| Compound | Symmetry | expt. | Theory | Cell volume per atom [Å^3/atom] |
|---|---|---|---|---|
| YBiO4 | P2/c | - | r2SCAN | 13.2 |
| Fe$_{3}$GaNi$_{4}$ | No. 139 | - | r2SCAN | 11.4 |
| C$_{3}$Hf$_{4}$Sb | No. 194 | - | r2SCAN | 14.8 |
| CaNi$_{2}$O$_{4}$ | No. 63 | - | r2SCAN | 9.8 |
| CN$_{3}$Ti$_{4}$ | No. 12 | - | r2SCAN | 9.6 |
| SiPN3 | P21 | - | r2SCAN+rVV10 | 11.1 |
| H$_{6}$La$_{2}$Mn | No. 225 | - | r2SCAN | 11.1 |
| Na$_{3}$Ni$_{2}$O$_{5}$ | No. 2 | - | r2SCAN+U | 9.9 |
| CuGa$_{3}$Ni$_{4}$ | No. 123 | - | r2SCAN | 11.6 |
| CaRh4Si3 | P4/mmm | - | r2SCAN | 15.7 |
| BeTe$_{2}$Zn | No. 122 | - | r2SCAN | 25.4 |
| FeH$_{4}$NO$_{8}$S$_{2}$ | No. 146 | - | r2SCAN+U+rVV10 | 9.8 |
| BiInTe | No. 11 | - | r2SCAN+rVV10 | 33.9 |
| BCaNi$_{4}$ | No. 191 | volume = 12.68 Å³/atom (diffraction) | PBEsol | 12.0 |
| L10 PtZn | No. 123 | volume = 14.40 Å³/atom (diffraction) | r2SCAN+rVV10 | 14.0 |
| Sr2CoGe2O7 | P-421m | volume = 14.81 Å³/atom (diffraction) | r2SCAN | 14.8 |